DFT results

According to r2SCAN+rVV10 shifted to the HSE06 gap, ZnGaAlTe2Se2 (P1, triclinic) has a refractive index at long wavelengths of 2.69, an electronic permittivity of 7.25, a refractive index at 589 nm of 2.96, a birefringence at long wavelengths of 0.055, a birefringence at 589 nm of 0.103 and an onset of direct absorption at 1 per μm of 2.65 eV. At the r2SCAN+rVV10 shifted to the HSE06 gap level, Rb6I2BrCl3 (C2/m, monoclinic) shows a refractive index at long wavelengths of 1.62, an electronic permittivity of 2.63, a refractive index at 589 nm of 1.65, a birefringence at long wavelengths of 0.005, a birefringence at 589 nm of 0.006 and a Abbe number of 35. At the r2SCAN+rVV10 shifted to the HSE06 gap level, C8H12O3 (P-1) shows a refractive index at long wavelengths of 1.59, an electronic permittivity of 2.51, a refractive index at 589 nm of 1.60, a birefringence at long wavelengths of 0.094, a birefringence at 589 nm of 0.099 and a Abbe number of 66. According to r2SCAN+rVV10 shifted to the HSE06 gap, C16H16BrF3O2 (P21, monoclinic) has a refractive index at long wavelengths of 1.72, an electronic permittivity of 2.95, a refractive index at 589 nm of 1.76, a birefringence at long wavelengths of 0.279, a birefringence at 589 nm of 0.338 and a Abbe number of 21. At the r2SCAN+rVV10 shifted to the HSE06 gap level, Cs2PbAt2Cl2 (I4/mmm, tetragonal) shows a refractive index at long wavelengths of 2.00, an electronic permittivity of 4.02, a refractive index at 589 nm of 2.11, a birefringence at long wavelengths of 0.199, a birefringence at 589 nm of 0.264 and a Abbe number of 11. According to r2SCAN shifted to the HSE06 gap, KMgBO3 (P213) has a refractive index at long wavelengths of 1.54, an electronic permittivity of 2.39, a refractive index at 589 nm of 1.56, a Abbe number of 72, an onset of direct absorption at 1 per μm of 6.94 eV and a calculated onset above band gap of 0.71 eV. According to r2SCAN+rVV10 shifted to the HSE06 gap, β-GeS2 (P21/c, monoclinic) has a refractive index at long wavelengths of 2.23, an electronic permittivity of 4.97, a refractive index at 589 nm of 2.33, a birefringence at long wavelengths of 0.106, a birefringence at 589 nm of 0.129 and a Abbe number of 18. In the lab, GeS2 (amorphous) shows a refractive index of 2.2 (at 589 nm). At the r2SCAN+U shifted to the HSE06 gap level, BaNiB2O5 (P1, triclinic) shows a refractive index at long wavelengths of 1.70, an electronic permittivity of 2.90, a refractive index at 589 nm of 1.72, a birefringence at long wavelengths of 0.092, a birefringence at 589 nm of 0.100 and a Abbe number of 48. At the r2SCAN shifted to the HSE06 gap level, Na2ScInO4 (P2/m, monoclinic) shows a refractive index at long wavelengths of 1.85, an electronic permittivity of 3.44, a refractive index at 589 nm of 1.89, a birefringence at long wavelengths of 0.096, a birefringence at 589 nm of 0.104 and a Abbe number of 35. At the r2SCAN shifted to the HSE06 gap level, Ca2MgWN4 (Pmn21) shows a refractive index at long wavelengths of 2.21, an electronic permittivity of 4.89, a refractive index at 589 nm of 2.30, a birefringence at long wavelengths of 0.022, a birefringence at 589 nm of 0.031 and a Abbe number of 20. According to r2SCAN shifted to the HSE06 gap, Cs3DyF6 (C2/m, monoclinic) has a refractive index at long wavelengths of 1.48, an electronic permittivity of 2.18, a refractive index at 589 nm of 1.48, a birefringence at long wavelengths of 0.001, a birefringence at 589 nm of 0.001 and a Abbe number of 83. At the r2SCAN+rVV10 shifted to the HSE06 gap level, RbCrP2Se3S4 (C2) shows a refractive index at long wavelengths of 2.36, an electronic permittivity of 5.56, a refractive index at 589 nm of 2.52, a birefringence at long wavelengths of 0.218, a birefringence at 589 nm of 0.298 and a Abbe number of 9.5. At the r2SCAN+rVV10 shifted to the HSE06 gap level, Ba2MnZrSe5 (Cmc21, orthorhombic) shows a refractive index at long wavelengths of 2.64, an electronic permittivity of 6.99, a refractive index at 589 nm of 3.07, a birefringence at long wavelengths of 0.192, a birefringence at 589 nm of 0.353 and an onset of direct absorption at 1 per μm of 1.63 eV. According to r2SCAN+rVV10 shifted to the HSE06 gap, Ga2GeBr8 (C2/m, monoclinic) has a refractive index at long wavelengths of 2.00, an electronic permittivity of 4.01, a refractive index at 589 nm of 2.08, a birefringence at long wavelengths of 0.100, a birefringence at 589 nm of 0.118 and a Abbe number of 18. At the r2SCAN shifted to the HSE06 gap+SOC level, ZnIr2Te4 (Fd-3m) shows a refractive index at long wavelengths of 3.66, an electronic permittivity of 13.4, a refractive index at 589 nm of 4.47, an onset of direct absorption at 1 per μm of 1.26 eV, a calculated onset above band gap of 0.53 eV and an onset of direct absorption at 10 per μm of 1.88 eV. At the r2SCAN shifted to the HSE06 gap+SOC level, Rb3NaAu2Bi2 (Pm, monoclinic) shows a refractive index at long wavelengths of 3.04, an electronic permittivity of 9.26, a refractive index at 589 nm of 3.91, a birefringence at long wavelengths of 0.695, a birefringence at 589 nm of 1.559 and an onset of direct absorption at 1 per μm of 1.32 eV. At the r2SCAN shifted to the HSE06 gap level, RaHf(PO4)2 (C2/m) shows a refractive index at long wavelengths of 1.66, an electronic permittivity of 2.76, a refractive index at 589 nm of 1.68, a birefringence at long wavelengths of 0.032, a birefringence at 589 nm of 0.034 and a Abbe number of 63. At the r2SCAN+rVV10 shifted to the HSE06 gap level, Na3Ag2Br5 (I4/mmm) shows a refractive index at long wavelengths of 1.91, an electronic permittivity of 3.63, a refractive index at 589 nm of 1.96, a birefringence at long wavelengths of 0.012, a birefringence at 589 nm of 0.016 and a Abbe number of 25. At the r2SCAN shifted to the HSE06 gap level, BaYb2Si3O10 (P21/m, monoclinic) shows a refractive index at long wavelengths of 1.65, an electronic permittivity of 2.72, a refractive index at 589 nm of 1.66, a birefringence at long wavelengths of 0.025, a birefringence at 589 nm of 0.027 and a Abbe number of 82. At the r2SCAN+rVV10 shifted to the HSE06 gap level, Hg2AsBr (Pmma, orthorhombic) shows a refractive index at long wavelengths of 2.91, an electronic permittivity of 8.45, a refractive index at 589 nm of 3.74, a birefringence at long wavelengths of 0.818, a birefringence at 589 nm of 2.178 and an onset of direct absorption at 1 per μm of 1.28 eV. At the r2SCAN+rVV10 shifted to the HSE06 gap level, C16H18 (P21/c) shows a refractive index at long wavelengths of 1.75, an electronic permittivity of 3.07, a refractive index at 589 nm of 1.79, a birefringence at long wavelengths of 0.192, a birefringence at 589 nm of 0.216 and a Abbe number of 27. At the r2SCAN+rVV10 shifted to the HSE06 gap level, CsCeS2F (P21/m, monoclinic) shows a refractive index at long wavelengths of 2.11, an electronic permittivity of 4.44, a refractive index at 589 nm of 2.31, a birefringence at long wavelengths of 0.391, a birefringence at 589 nm of 0.576 and an onset of direct absorption at 1 per μm of 2.70 eV. At the r2SCAN+rVV10 shifted to the HSE06 gap level, Ra2VS4 (P21/m, monoclinic) shows a refractive index at long wavelengths of 2.25, an electronic permittivity of 5.05, a refractive index at 589 nm of 2.34, a birefringence at long wavelengths of 0.098, a birefringence at 589 nm of 0.151 and an onset of direct absorption at 1 per μm of 1.97 eV. According to r2SCAN shifted to the HSE06 gap, Tl2SeO4 (P212121, orthorhombic) has a refractive index at long wavelengths of 1.97, an electronic permittivity of 3.90, a refractive index at 589 nm of 2.03, a birefringence at long wavelengths of 0.004, a birefringence at 589 nm of 0.004 and a Abbe number of 24. In experiments on Tl2SeO4 (orthorhombic, Pnma), the refractive index is 1.949 (at 589 nm, least principal value). According to r2SCAN shifted to the HSE06 gap, GdScO3 (Imma) has a refractive index at long wavelengths of 2.05, an electronic permittivity of 4.22, a refractive index at 589 nm of 2.09, a birefringence at long wavelengths of 0.059, a birefringence at 589 nm of 0.061 and a Abbe number of 39. When GdScO3 (Pnma) is measured, the refractive index is 2.17 (film, ellipsometry at 400 nm). At the r2SCAN shifted to the HSE06 gap level, PdPuO4 (P21/c, monoclinic) shows a refractive index at long wavelengths of 2.95, an electronic permittivity of 8.71, a refractive index at 589 nm of 4.07, a birefringence at long wavelengths of 0.295, a birefringence at 589 nm of 1.849 and an onset of direct absorption at 1 per μm of 1.97 eV. According to r2SCAN+rVV10 shifted to the HSE06 gap, C6H13ClN2 (Cmc21, orthorhombic) has a refractive index at long wavelengths of 1.64, an electronic permittivity of 2.70, a refractive index at 589 nm of 1.66, a birefringence at long wavelengths of 0.019, a birefringence at 589 nm of 0.021 and a Abbe number of 61. At the r2SCAN+U shifted to the HSE06 gap level, Na3CeI4Br2 (C2, monoclinic) shows a refractive index at long wavelengths of 1.73, an electronic permittivity of 3.00, a refractive index at 589 nm of 1.76, a birefringence at long wavelengths of 0.024, a birefringence at 589 nm of 0.027 and a Abbe number of 36. According to r2SCAN+rVV10 shifted to the HSE06 gap, Rb4PdAs2S8 (P-1) has a refractive index at long wavelengths of 2.09, an electronic permittivity of 4.38, a refractive index at 589 nm of 2.19, a birefringence at long wavelengths of 0.201, a birefringence at 589 nm of 0.245 and a Abbe number of 13. At the r2SCAN+rVV10 shifted to the HSE06 gap level, Rb2BaZn2Se4 (C2/m, monoclinic) shows a refractive index at long wavelengths of 2.17, an electronic permittivity of 4.69, a refractive index at 589 nm of 2.29, a birefringence at long wavelengths of 0.048, a birefringence at 589 nm of 0.049 and an onset of direct absorption at 1 per μm of 2.77 eV. According to r2SCAN shifted to the HSE06 gap, Cs2CeF6 (P-3m1, trigonal) has a refractive index at long wavelengths of 1.54, an electronic permittivity of 2.37, a refractive index at 589 nm of 1.55, a birefringence at long wavelengths of 0.029, a birefringence at 589 nm of 0.031 and a Abbe number of 55. At the r2SCAN shifted to the HSE06 gap level, MgCd2As2 (P-3m1, trigonal) shows a refractive index at long wavelengths of 3.84, an electronic permittivity of 14.7, a refractive index at 589 nm of 4.49, a birefringence at long wavelengths of 0.262, a birefringence at 589 nm of 0.375 and an onset of direct absorption at 1 per μm of 0.68 eV.